Calculated properties

At the r2SCAN+D3(BJ) level, triclinic C$_{4}$H$_{6}$Cl$_{10}$Ge$_{4}$ (P$\bar{1}$) shows a theoretical minimum direct band gap of 4.430 eV.
At the Hartree-Fock level, rhombohedral As$_{2}$S$_{2}$Se (R$\bar{3}$m) (+0.75% (0001) biaxial strain) shows a theoretical minimum direct band gap of 6.113 eV.
At the PBE0-1/3 level, Cd6S2Se3Te (Cm) shows a theoretical minimum direct band gap of 2.451 eV.
At the PBEsol0 level, monoclinic InAuGeSe$_{2}$S$_{2}$ (C2) (-0.8% uniaxial deformation along [100]) shows a theoretical minimum direct band gap of 2.292 eV.
According to HSE, CsPdO6Br (P312) (on the lattice of CsPdO6I) has a theoretical minimum direct band gap of 2.684 eV.
According to mTASK, monoclinic AuKPSe$_{3}$ (C2/m) has a theoretical minimum direct band gap of 2.486 eV. Measurements on AuKPSe3 (C2/m) find a band gap of 1.93 eV (powder, 295 K, diffuse reflectance absorption edge).
According to HISS, tetragonal GaIn$_{4}$As$_{5}$ (I$\bar{4}$) (same cell size and shape as In$_{4}$GaP$_{5}$) has a theoretical minimum direct band gap of 1.668 eV. In experiments on Ga0.2In0.8As (alloy, F-43m), the band gap is 0.51 eV (film, 300 K, direct; epitaxial single crystal on (100) GaAs, n = 1e17-1e18 cm-3, electroreflectance).
At the HSE level, rhombohedral MoWO$_{6}$ (R3m) shows a theoretical minimum direct band gap of 3.372 eV.